[r2SCAN] ScGaO2 in P-1: volume = 13.8 Å^3/atom
[r2SCAN] orthorhombic Mn4SiB2 in Cmmm, no. 65: volume = 10.4 Å^3/atom
[r2SCAN] monoclinic BiInO3 in C2/c, no. 15: volume = 14.7 Å^3/atom; vs experiment: BiInO3 (Pna21): volume = 13.99 Å³/atom (diffraction)
[r2SCAN] tetragonal TaPd2Ge3 in I4/mmm, no. 139: volume = 15.8 Å^3/atom
[r2SCAN] Au2O3 in Immm, no spin: volume = 14.6 Å^3/atom; vs experiment: Au2O3 (Fdd2): volume = 12.95 Å³/atom (diffraction)
[r²SCAN+rVV10] rhombohedral ScInHfS5 in R-3m, no. 166: volume = 23.0 Å^3/atom
[r2SCAN] tetragonal Hf2TiTaGa2 in P-4m2, no. 115: volume = 18.3 Å^3/atom
[r²SCAN+rVV10] triclinic BiOSe2 in P-1, no. 2, spin polarization neglected: volume = 22.9 Å^3/atom
[r²SCAN+rVV10] monoclinic Sc3AsSe6 in C2/m, no. 12: volume = 24.5 Å^3/atom
[r2SCAN] monoclinic Zr4IrSi4 in C2/m, no. 12: volume = 17.3 Å^3/atom
[r²SCAN+rVV10] monoclinic Hf3MoAs6 in P21/m, no. 11, spin polarization neglected: volume = 18.5 Å^3/atom
[r2SCAN] trigonal MnPd4AlB2 in P-3m1, no. 164: volume = 13.4 Å^3/atom
[r²SCAN+rVV10] trigonal YbSiBr6 in P-31m, no. 162: volume = 33.8 Å^3/atom
[r2SCAN] rhombohedral VMoC2 in R-3m, no. 166: volume = 9.7 Å^3/atom
[r²SCAN+U+rVV10] orthorhombic CuSeO4 in Pnma, no. 62: volume = 12.1 Å^3/atom
[r2SCAN] orthorhombic Co2C in Pnnm, no. 58: volume = 9.0 Å^3/atom; vs experiment: volume = 9.38 Å³/atom (diffraction)
[r2SCAN] hexagonal Mg2Nb3VN6 in P63/mcm, no. 193: volume = 10.0 Å^3/atom
[r²SCAN+rVV10] monoclinic Y2MoO5(O2) in Cc, no. 9: volume = 12.5 Å^3/atom
[r²SCAN+rVV10] tetragonal ZrSiSe4 in I41/acd, no. 142: volume = 24.4 Å^3/atom
[r²SCAN+rVV10] monoclinic ordered AlTe0.5S2.5 in C2/m, no. 12: volume = 21.5 Å^3/atom
[r2SCAN] trigonal Ga2Ge7 in P-3m1, no. 164: volume = 22.5 Å^3/atom
[r²SCAN+U+rVV10] monoclinic CuAl2O4 in C2/m, no. 12: volume = 10.9 Å^3/atom; vs experiment: CuAl2O4 (Fd-3m): volume = 9.33 Å³/atom (diffraction)
[PBEsol] tetragonal LaFeGeH in P4/nmm, no. 129: volume = 15.9 Å^3/atom
[r2SCAN] orthorhombic LiCa6Ni5N6 in Pmmm, no. 47: volume = 14.8 Å^3/atom